Calculated properties

r2SCAN+U gives KCuNiF6 in F-43m a formation energy from the elements of -2.2 eV/atom. r2SCAN+rVV10 predicts that monoclinic CsAgFe2Te4 in P2, monoclinic has a largest local moment of 3.34 μ_B, a saturation magnetisation μ_0M_s of 0.00 T and an energy change from FM to the most stable non-FM ordering of -298 meV per magnetic atom. HSE06 gives monoclinic Cu2TiO3 in C2/m, monoclinic a formation energy from the elements of -1.8 eV/atom. PBE predicts that hexagonal WSi2N4 in P63/mmc, hexagonal has a volume of 11 Å3/atom. HSEsol predicts that tetragonal Na2ZnSiTe4 in I-4, tetragonal has a formation energy from the elements of -0.6 eV/atom. PBE gives orthorhombic La3Ti4O12 in Amm2, orthorhombic a mass per unit volume of 5.55 g/cm^3, an energy above the lowest-energy combination of other phases of 25 meV atom⁻¹, an E_coh of 7.00 eV/atom and a total DOS at the Fermi energy of 0.28 per eV per atom. r2SCAN+rVV10 predicts that NaIn4Br5 in Amm2 has a formation energy from the elements of -0.9 eV/atom. HSE06 gives monoclinic zirconia in P21/c, monoclinic a calculated band gap of 5.2 eV. When ZrO2 (P21/c) is measured, the band gap is 5.83 eV (monoclinic, direct). r2SCAN gives hexagonal LiCoGe in P63/mmc, hexagonal a mass per unit volume of 6.34 g/cm^3, an E_coh of 3.50 eV/atom and a total DOS at the Fermi energy of 0.63 per eV per atom. r2SCAN predicts that hexagonal ThNi3Pt2 in P6/mmm, hexagonal has a magnetic moment of 0.2 μB/atom. PBE predicts that tetragonal V3Cr2C2H4 in I4/mmm, tetragonal (non-spin-polarized) has a formation energy from the elements of -0.2 eV/atom. r2SCAN+U+rVV10 gives Na2MnCl4 in Pbam a formation energy from the elements of -1.9 eV/atom. r2SCAN+rVV10 predicts that orthorhombic BaRuO2N in Cmcm, orthorhombic has a largest local moment of 0.13 μ_B, a saturation magnetisation μ_0M_s of 0.04 T, an abs((N_↑ − N_↓)/(N_↑ + N_↓)) at E_F of 65 % and an energy change from FM to the most stable non-FM ordering of 11 meV per magnetic atom. r2SCAN+rVV10 gives anti-Ruddlesden-Popper Ca4Sb2O in I4/mmm, tetragonal a formation energy from the elements of -1.9 eV/atom. PBE predicts that tetragonal LuIr8 in I4/mmm, tetragonal has a magnetic moment of 0.0 μB/atom. HSEsol gives tetragonal CsAg2As in I41/amd, tetragonal a formation energy from the elements of -0.2 eV/atom. PBE predicts that cubic Cs2PtHg in Fm-3m, cubic has a volume of 39 Å3/atom. r2SCANh predicts that orthorhombic Ac4BiO4Br in Cmmm, orthorhombic has a calculated direct band gap of 2.54 eV, a mass per unit volume of 8.45 g/cm^3 and an energy above the lowest-energy combination of other phases of -59 meV atom⁻¹. r2SCAN+D4 predicts that monoclinic LiOH·3H2O in Pm, monoclinic has a magnetic moment of 0.0 μB/atom. PBE predicts that brucite (magnesium hydroxide) in P-3m1, trigonal has a volume of 9 Å3/atom. Experimentally, it has a volume of 8.20 Å³/atom (diffraction). PBEsol gives Ba2CoSi2O7 in P-421m a mass per unit volume of 4.63 g/cm^3. r2SCAN gives monoclinic Ca2CoRuO6 in P21/c, monoclinic a calculated band gap of 0.6 eV. r2SCAN predicts that tetragonal TiVNi4Be2 in P4/mmm, tetragonal has a largest local moment of 1.40 μ_B, a saturation magnetisation μ_0M_s of 0.00 T, an abs((N_↑ − N_↓)/(N_↑ + N_↓)) at E_F of 0.0 % and an energy change from FM to the most stable non-FM ordering of -100 meV per magnetic atom. the learned potential PET-MAD, at its own relaxed structure and not DFT's predicts that TlSb2O3Br in R3m has a volume V after geometry optimisation with a machine-learned force field of 24.63 Å3/atom, a MLIP formation energy (MLIP-relaxed structures) of -1.232 eV/atom and a ML-potential decomposition energy (negative if stable, all structures relaxed with the same potential) of 40 meV atom⁻¹. r2SCAN gives orthorhombic gadolinium borate (GdBO3) in Pnma, orthorhombic a mass per unit volume of 4.33 g/cm^3, an energy above the lowest-energy combination of other phases of 467 meV atom⁻¹ and an E_coh of 6.59 eV/atom. HSE06 gives tetragonal Ba2PbTeO6 in I4/m, tetragonal a volume of 16 Å3/atom. r2SCAN predicts that orthorhombic nickel aluminate (NiAl2O4) in Imma, orthorhombic has a formation energy from the elements of -2.7 eV/atom. Experiment gives NiAl2O4 (cubic, Fd-3m) a formation enthalpy of -1939 kJ/mol (298 K). r2SCAN+rVV10 gives monoclinic La2Mg9Sb8 in C2, monoclinic a mass per unit volume of 4.34 g/cm^3, an energy above the lowest-energy combination of other phases of 14 meV atom⁻¹ and an E_coh of 3.18 eV/atom. r2SCAN+rVV10 predicts that orthorhombic Ra2PtI2 in Pnma, orthorhombic has a formation energy from the elements of -1.4 eV/atom. r2SCAN predicts that orthorhombic FeCo3 in Immm, orthorhombic has a largest local moment of 3.01 μ_B, a saturation magnetisation μ_0M_s of 2.24 T, an abs((N_↑ − N_↓)/(N_↑ + N_↓)) at E_F of 64 % and an energy change from FM to the most stable non-FM ordering of 329 meV per magnetic atom. PBE predicts that orthorhombic cadmium orthosilicate (Cd2SiO4) in Fddd, orthorhombic has a calculated band gap of 1.5 eV. r2SCAN gives trigonal MoAl5B3C in P3m1, trigonal a volume of 13 Å3/atom.